hexagonal BN was studied in rev-vdW-DF2, where its shear modulus (VRH average) equals 92.79 GPa, its Young's modulus E in the Hill approximation equals 227.6 GPa, its c11 equals 882.4 GPa, its c12 equals 200.8 GPa and its c13 equals -2.82 GPa. When BN (P63/mmc) is measured, the Young's modulus is 85.5 GPa (hexagonal, ceramic, 298 K, hot-pressed, parallel to pressing direction), the C11 is 811 GPa (hexagonal layered, inelastic x-ray scattering) and the C12 is 150 GPa (hexagonal, pyrolytic). When BN (cubic, F-43m) is measured, the shear modulus is 405 GPa (polycrystal, 298 K, binderless sintered, grain size 2-12 um).
Within GGA-PBE, Tl2Y2S3O (Pm) (+1% biaxial strain in the (001) plane) is found to have a hole effective mass (harmonic mean over directions) of 0.453 m₀, an E_strain of 1.611 meV atom⁻¹ and a mean biaxial stress (tension positive) of 1.013 GPa.
Sr3MgNb2O9 (P-3m1) (+1% uniaxial strain along [11-20], other dimensions held) was studied in WC, where its hole effective mass (harmonic mean over directions) equals 1.250 m₀.
PdNi2 (C2/c) (+1.6% biaxial strain in the (010) plane) was studied in GGA-PBEsol, where its magnetic moment per atom equals 0.59 μ_B/atom.
Within GGA-PBEsol, a two-dimensional crystal of GaSe is found to have a calculated electronic band gap of 2.09 eV.
Nb2TiVSe8 (C2/m) (-0.75% biaxial strain in the (001) plane) was studied in GGA-PBEsol, where its cell length a equals 11.11 angstrom, its lattice parameter b equals 6.774 angstrom, its unit-cell parameter c equals 6.431 angstrom, its ρ_calc equals 6.286 g cm⁻³, its average nearest-neighbor distance ⟨d_NN⟩ equals 2.502 angstrom and its shortest bond length from Se to its first coordination sphere equals 2.466 angstrom.
Within DFT-LDA, CuAlAsBr (I2_12_12_1) (+1.6% biaxial strain in the (001) plane, other dimensions held) is found to have a calculated electronic band gap of 0.94 eV.
Within RPBE, B2 CoFe (Pm-3m) is found to have a DOS within ~0.2 eV of E_F of 0.621 states/eV per atom, a spin polarisation of the electronic states near the Fermi level of -51.64 % and a max. atomic spin moment m_s of 2.882 μ_B. As measured, CoFe (Pm-3m) has an ordered moment of 3 μB (CuZn type, for Fe, ordered state).
Within GGA-PBEsol, ScInGa2O6 (P-3m1) is found to have a hole effective mass (harmonic mean over directions) of 2.184 m₀.
CdMnTe2 (Cm) (-0.75% biaxial strain in the (001) plane) was studied in mBJ, where its max. atomic spin moment m_s equals 4.310 μ_B.
Within PET-OMat-S (machine-learned potential), TaNbVN3 (P-6) is found to have a volume of 10.9 Å³ per atom.
NaTlMnO2 (P21/c) was studied in r²SCAN, where its magnetic moment per atom equals 0.00 μ_B/atom.